First-principles data

[r2SCAN] Na2PdCl4 (space group P4/ncc): pressure coefficient of the highest-frequency mode = 4.9 cm-1/GPa, −d ln ω_max/d ln V = 0.30, lowest mode Grüneisen constant from 50 cm-1 upwards = 0.22, bulk modulus (K) = 19 GPa
[r2SCAN] AlSiP3 (space group Pnma): pressure coefficient of the highest-frequency mode = 4.0 cm-1/GPa, −d ln ω_max/d ln V = 0.71, lowest mode Grüneisen constant from 50 cm-1 upwards = -0.2, bulk modulus (K) = 91 GPa
[r2SCAN] Mg2Ta2O7 (space group P-1): pressure coefficient of the highest-frequency mode = 5.0 cm-1/GPa, −d ln ω_max/d ln V = 0.68, bulk modulus (K) = 118 GPa
[r2SCAN] CaZn2P2 (space group P-3m1): pressure coefficient of the highest-frequency mode = 4.8 cm-1/GPa, −d ln ω_max/d ln V = 1.17, lowest mode Grüneisen constant from 50 cm-1 upwards = 1.0, bulk modulus (K) = 74 GPa
[r2SCAN] alpha-alumina (space group R-3c): pressure coefficient of the highest-frequency mode = 3.9 cm-1/GPa, −d ln ω_max/d ln V = 1.32, lowest mode Grüneisen constant from 50 cm-1 upwards = 0.93, bulk modulus (K) = 256 GPa; vs experiment: bulk modulus 250 GPa (ceramic, hot-pressed, density 3.92 g/cm3, ultrasonic velocity)
[r2SCAN] Sc3SnO (space group Pm-3m): pressure coefficient of the highest-frequency mode = 9.8 cm-1/GPa, −d ln ω_max/d ln V = 2.42, lowest mode Grüneisen constant from 50 cm-1 upwards = 0.73, bulk modulus (K) = 108 GPa
[r2SCAN] clinoenstatite (MgSiO3) (space group P21/c): pressure coefficient of the highest-frequency mode = 6.2 cm-1/GPa, −d ln ω_max/d ln V = 0.61, bulk modulus (K) = 113 GPa; vs experiment: bulk modulus 111.1 GPa (single crystal, single-crystal X-ray diffraction under pressure)
[r2SCAN] Sc5Si3 (space group P63/mcm): pressure coefficient of the highest-frequency mode = 6.5 cm-1/GPa, −d ln ω_max/d ln V = 1.71, lowest mode Grüneisen constant from 50 cm-1 upwards = 0.81, bulk modulus (K) = 91 GPa
[r2SCAN] BaIr2O6 (space group P-31m): pressure coefficient of the highest-frequency mode = 4.7 cm-1/GPa, −d ln ω_max/d ln V = 0.56, lowest mode Grüneisen constant from 50 cm-1 upwards = -0.27, bulk modulus (K) = 82 GPa
[r2SCAN] Cu2CdSnSe3S (space group Cm): pressure coefficient of the highest-frequency mode = 7.5 cm-1/GPa, −d ln ω_max/d ln V = 1.51, lowest mode Grüneisen constant from 50 cm-1 upwards = -2.4, bulk modulus (K) = 63 GPa
[r2SCAN+rVV10] ordered Mg0.25Hg0.25Cd0.5S (space group I-42m): pressure coefficient of the highest-frequency mode = 10.8 cm-1/GPa, −d ln ω_max/d ln V = 1.90, lowest mode Grüneisen constant from 50 cm-1 upwards = -1.1, bulk modulus (K) = 62 GPa
[r2SCAN] CaAu5 (space group F-43m): pressure coefficient of the highest-frequency mode = 4.5 cm-1/GPa, −d ln ω_max/d ln V = 2.35, lowest mode Grüneisen constant from 50 cm-1 upwards = 2.35, bulk modulus (K) = 114 GPa
[r2SCAN] barium manganese arsenide (BaMn2As2) (space group I4/mmm): pressure coefficient of the highest-frequency mode = 4.7 cm-1/GPa, −d ln ω_max/d ln V = 0.98, lowest mode Grüneisen constant from 50 cm-1 upwards = 0.6, bulk modulus (K) = 50 GPa
[r2SCAN] DyAl3 (space group R-3m): pressure coefficient of the highest-frequency mode = 1.5 cm-1/GPa, −d ln ω_max/d ln V = 0.37, lowest mode Grüneisen constant from 50 cm-1 upwards = 0.37, bulk modulus (K) = 78 GPa
[r2SCAN+rVV10] cadmium sulfide (CdS) (space group P63mc): pressure coefficient of the highest-frequency mode = 6.7 cm-1/GPa, −d ln ω_max/d ln V = 1.40, lowest mode Grüneisen constant from 50 cm-1 upwards = 0.8, bulk modulus (K) = 63 GPa; vs experiment: CdS (greenockite, P63mc): bulk modulus 60.7 GPa (single crystal, 298 K, adiabatic, constant electric field)
[r2SCAN] LaRh2B2C (space group I4/mmm): pressure coefficient of the highest-frequency mode = 6.4 cm-1/GPa, −d ln ω_max/d ln V = 1.05, lowest mode Grüneisen constant from 50 cm-1 upwards = 1.05, bulk modulus (K) = 197 GPa
[r2SCAN] RhTaO4 (space group I41md): pressure coefficient of the highest-frequency mode = 4.4 cm-1/GPa, −d ln ω_max/d ln V = 1.31, lowest mode Grüneisen constant from 50 cm-1 upwards = -8.1, bulk modulus (K) = 250 GPa
[r2SCAN+rVV10] In4AsP3 (space group Amm2): pressure coefficient of the highest-frequency mode = 6.5 cm-1/GPa, −d ln ω_max/d ln V = 1.35, lowest mode Grüneisen constant from 50 cm-1 upwards = -1.8, bulk modulus (K) = 68 GPa
[r2SCAN] Mn2CoGe (space group Imm2): pressure coefficient of the highest-frequency mode = 4.1 cm-1/GPa, −d ln ω_max/d ln V = 1.73, lowest mode Grüneisen constant from 50 cm-1 upwards = 1.42, bulk modulus (K) = 115 GPa
[r2SCAN] monoclinic CuNb2O6 (space group P21/c): pressure coefficient of the highest-frequency mode = 2.9 cm-1/GPa, −d ln ω_max/d ln V = 0.38, bulk modulus (K) = 116 GPa
[r2SCAN] Cu3Al (space group Pmmn): pressure coefficient of the highest-frequency mode = 4.0 cm-1/GPa, −d ln ω_max/d ln V = 1.94, lowest mode Grüneisen constant from 50 cm-1 upwards = 1.5, bulk modulus (K) = 152 GPa
[r2SCAN] Si (space group Ia-3): pressure coefficient of the highest-frequency mode = 7.8 cm-1/GPa, −d ln ω_max/d ln V = 1.59, lowest mode Grüneisen constant from 50 cm-1 upwards = -0.94, bulk modulus (K) = 92 GPa; vs experiment: bulk modulus 117 GPa (Si-III (bc8), pressure derivative fixed at 5, compression)
[r2SCAN] Ag7In (space group Fm-3m): pressure coefficient of the highest-frequency mode = 4.3 cm-1/GPa, −d ln ω_max/d ln V = 2.60, lowest mode Grüneisen constant from 50 cm-1 upwards = 2.1, bulk modulus (K) = 100 GPa
[r2SCAN] ordered Mg0.5Zn0.5O (space group P3m1): pressure coefficient of the highest-frequency mode = 7.0 cm-1/GPa, −d ln ω_max/d ln V = 1.76, lowest mode Grüneisen constant from 50 cm-1 upwards = -0.5, bulk modulus (K) = 136 GPa